First-principles data

- rhombohedral MgAg4Cd2Sn (R-3m, no. 166): DFT-LDA N(E) within ~0.2 eV of EF 0.241 states/eV per atom
- ScZrCo2In (Cmmm): PET-OMat-S (machine-learned potential) softest optical mode frequency at q = 0 (negative if unstable) 99.60 cm-1
- KI (Pm-3m), +0.8% biaxial strain in the (110) plane: GGA-PBEsol ρ 3.605 g/cm^3, mean distance to the closest neighbouring atom 3.658 Å, shortest center-to-vertex distance in the I coordination polyhedron 3.658 Å, maximum first-shell bond length around iodine 3.694 Å, out-of-plane strain normal to (110) -0.669 % [lab value: unstrained KI (cubic, Fm-3m): density 3.13 g/cm³ (specific gravity)]
- rhombohedral Mn2Ni4InGa (R-3m, no. 166), uniaxial [1-100] strain of -2.4%: GGA-PBEsol magnetization M 1.01 μB per atom [lab value: unstrained Mn2Ni4InGa (alloy, Fm-3m): saturation moment per atom 1.034 μB (6 K, SQUID magnetometry)]
- Se (P3121), +2.4% biaxial strain in the (0001) plane: PET-OMat-S+D3(BJ) (machine-learned potential) volume per atom 26.1 Å3/atom [lab value: unstrained Se (P3121): volume 27.26 Å³/atom (diffraction)]
- tetragonal Ba2TiSnO6 (P4/mmm, no. 123), (001) plane strained biaxially by +3%: GGA-PBEsol total energy per atom referenced to zero strain 21.99 meV atom⁻¹, mean in-plane stress σ∥ (positive = tensile) 8.425 GPa
- monoclinic K2ClBr (C2/m, no. 12), applied [100]–[010] shear of +4.5%: GGA-PBEsol (remark: without LO-TO splitting) top zone-centre optical mode 155 cm-1
- tetragonal Hf2TiNb2N5 (I4mm, no. 107): PET-OMAD-S (machine-learned potential) (remark: without LO-TO splitting) top zone-centre optical mode 659 cm-1
- rhombohedral Ge2O3H2 (R-3, no. 148): rev-vdW-DF2 volume per atom 13.5 Å3/atom
- cubic TaNbC2 (Fd-3m, no. 227): r²SCAN N(E) within ~0.4 eV of EF 0.316 states/eV per atom
- TaMoCo6 (P4/mmm), +4.5% biaxial strain in the (001) plane, other dimensions held: GGA-PBE mean distance to the closest neighbouring atom 2.591 Å, shortest center-to-vertex distance in the Ta coordination polyhedron 2.651 Å, maximum first-shell bond length around tantalum 2.667 Å
- hexagonal VN (P63mc, no. 186), (0001) plane strained biaxially by +1%: GGA-PBE density of states at the Fermi energy 0.524 states/eV per atom, mean magnitude of the group velocity on the Fermi surface 2.245 10⁵ m/s, total energy per atom referenced to zero strain 1.857 meV atom⁻¹, mean in-plane stress σ∥ (positive = tensile) 2.626 GPa
- W2NbMoGe2Si6 (Pm): r²SCAN+rVV10 N(E) within ~0.4 eV of EF 0.214 states/eV per atom
- trigonal Sn2PtSe6 (P-3m1, no. 164), pressure: 3 GPa: PBE+D3(BJ) volumetric strain -6.122 %
- rhombohedral ReAu2Cl6 (R-3, no. 148): optB86b-vdW (remark: not the ground state) calculated VBM–CBM gap 0.21 eV
- tetragonal LiFeP (P4/nmm, no. 129), uniaxial [110] strain of +1.5%: GGA-PBEsol N(E) within ~0.2 eV of EF 0.511 states/eV per atom, total energy per atom referenced to zero strain 1.759 meV atom⁻¹, applied uniaxial stress (σ > 0 for tension) 2.895 GPa
- trigonal W2Mo2Se3Te5 (P3m1, no. 156): optB88-vdW hole eff. mass (directional harmonic avg.) 0.741 m_e
- trigonal GeSi5C6 (P3m1, no. 156): GGA-PBEsol calculated VBM–CBM gap 1.66 eV
- SnSi4C5 (R3m), -1% biaxial strain in the (10-10) plane: GFN1-xTB (tight binding) hole eff. mass (directional harmonic avg.) 1.033 m_e, total energy per atom referenced to zero strain 3.169 meV atom⁻¹, mean in-plane stress σ∥ (positive = tensile) -4.423 GPa
- orthorhombic K2TaVO6 (Amm2, no. 38), (001) plane strained biaxially by -2.25%: HSE calculated minimum direct band gap 3.970 eV
- tetragonal In2PN (P-4m2, no. 115): WC formation enthalpy -0.02 eV per atom
- L12 TiPt3 (Pm-3m, no. 221): GGA-PBEsol formation enthalpy -0.88 eV per atom
- rhombohedral Cd2Zn3S3Se2 (R3m, no. 160): PET-MAD-S 1.6 (machine-learned potential) formation enthalpy -0.86 eV per atom
- rhombohedral KSbN2O8 (R-3, no. 148): PET-OMat-S (machine-learned potential) (remark: without LO-TO splitting) top zone-centre optical mode 1319 cm-1
- tetragonal Li2HCl (P4/mbm, no. 127): GGA-PBE (remark: doubtful: the cell is unstable against strain in DFT) single-crystal elastic constant C11 -432.0 GPa, single-crystal elastic constant C12 508.3 GPa, single-crystal elastic constant C13 -8.81 GPa, single-crystal elastic constant C33 139.2 GPa, single-crystal elastic constant C44 -22.58 GPa
- monoclinic V3Cu3AlO8 (C2/m, no. 12): PBE+U magnetization M 0.08 μB per atom
- HfSeN2S (I-4m2): GGA-PBEsol (remark: doubtful) c lattice constant 11.87 Å, ⟨d⟩ from the Hf site to its 4 NNs 2.064 Å
- hexagonal Cu2BiSb (P-6m2, no. 187): PET-OMAD-S (machine-learned potential) (remark: without LO-TO splitting) top zone-centre optical mode 211 cm-1
- trigonal CdZn5O6 (P3m1, no. 156), in the MgZn5O6 lattice: HSEsol calculated minimum direct band gap 1.611 eV
- Y6InGaC2 (Fm-3m), on the lattice of Y6AlGaC2: PET-MAD-S 1.6 (machine-learned potential) Hill-averaged shear modulus GH 64.94 GPa, Hill-averaged Young's modulus 157.4 GPa, single-crystal elastic constant C11 185.6 GPa, single-crystal elastic constant C12 43.94 GPa, single-crystal elastic constant C44 61.28 GPa, νH 0.212
- trigonal LaSc2N3 (P-3m1, no. 164): GGA-PBE ρ 5.478 g/cm^3, mean distance to the closest neighbouring atom 2.359 Å, a-axis length 3.365 Å, c lattice constant 8.370 Å, ⟨d⟩ from the La site to its 6 NNs 2.541 Å
- orthorhombic CsPbBr3, (001) plane strained biaxially by -2.4%: PET-OMAD-S (machine-learned potential) total energy per atom referenced to zero strain 3.809 meV atom⁻¹, mean in-plane stress σ∥ (positive = tensile) -0.730 GPa